{"compound": "Si2 Te5", "space_group": "C2/m", "method": "LAK", "remark": "doubtful: it includes the strain energy of another functional's geometry", "formation energy [eV per atom]": 0.18}
{"compound": "Al1 Cu1 Ti1", "space_group": "Imma", "method": "MACE-MPA-0 (machine-learned potential)", "bulk modulus [GPa]": 121}
{"compound": "Cs2BaCd2Te4", "space_group": "C2/m", "method": "rSCAN", "remark": "doubtful: it includes the strain energy of another functional's geometry", "formation energy [eV per atom]": -1.18}
{"compound": "Cd5 Hg3 S7 Se1", "space_group": "P3m1", "method": "DFT-r2SCAN", "hole mass (harmonic mean over directions) [m_e]": 0.226}
{"compound": "MgCdZn2O4", "space_group": "Pm", "system": "-1% biaxial strain in the (010) plane", "method": "DFT-r2SCAN", "theoretical smallest direct gap [eV]": 1.322}
{"compound": "C1 Ga1 Zr3", "space_group": "Pm-3m", "method": "TPSS", "formation energy [eV per atom]": -0.63}
{"compound": "Ca1 F1 S1", "space_group": "C2/m", "method": "DFT-r2SCAN", "shear modulus (Hill average) [GPa]": 21.87, "Young's modulus (Hill average) [GPa]": 57.65, "Poisson's ratio (Hill average)": 0.318, "longitudinal speed of sound in a polycrystal [km/s]": 5.513, "transverse speed of sound in a polycrystal [km/s]": 2.848}
{"compound": "Pd2As", "space_group": "Cmc21", "system": "-3.6% biaxial strain in the (001) plane", "method": "DFT-r2SCAN", "volume [Å³ per atom]": 15.3, "experiment": "unstrained Pd2As (Cmc21): volume 14.98 Å³/atom (diffraction)"}